First-principles data

crystal; symmetry; system; functional; remark; result; measured
InGa4As5; R3m; -; DFT-r2SCAN; doubtful: it includes the strain energy of another functional's geometry; enthalpy of formation -0.42 eV atom⁻¹; -
Pb2ZrTiO6; I4/m; -; r2SCAN+rVV10; doubtful; electron band mass 0.84 m₀; -
K3Cl2Br; P-3m1; ε_biax = +2% in the (0001) plane, all other strains zero; DFT-PBE; -; lowest ω_opt(Γ) (< 0 if imaginary) 72.64 cm⁻¹; -
WC-type CrC; P-6m2; -; MACE-MPA-0 (machine-learned potential); -; "elastic constant C44 101.9 GPa; Hill-averaged Poisson ratio 0.311; vL (polycrystal) 8.397 km s⁻¹; isotropic aggregate VS 4.394 km s⁻¹; Debye temperature from elastic constants 726.4 K"; -
ReSSe; P3m1; -; HSE03; -; calculated VBM–CBM gap 0.00 eV; ReSSe (alloy, P-1): optical gap 1.39 eV (exciton peak in optical absorption)
Sn2NTe; Pmm2; -; DFT-PBEsol; doubtful; average Fermi velocity 6.930 10⁵ m/s; -
RuPdGe; P4/nmm; -; DFT-PBEsol; doubtful; total magnetic moment per atom 0.10 μB per atom; -
Hf3ZrCN3; R3m; -; PET-OMat-S (machine-learned potential); without LO-TO splitting; highest Γ-point phonon frequency 594 cm⁻¹; -
Nb4P2O; P-6m2; keeping the V4P2O lattice; DFT-r2SCAN; -; density of electronic states g(E) within roughly 0.2 eV on either side of the Fermi level 0.617 states/eV per atom; -
Ga7CCl12; R-3; under 2 GPa; DFT-PBE; -; density of electronic states g(E) within roughly 0.4 eV on either side of the Fermi level 0.159 states/eV per atom; -
HfTaSe2Te2; -; freestanding sheet; DFT-r2SCAN; -; calculated VBM–CBM gap 0.00 eV; -
Zr2CN; R-3m; -; DFT-r2SCAN; -; enthalpy of formation -1.59 eV atom⁻¹; -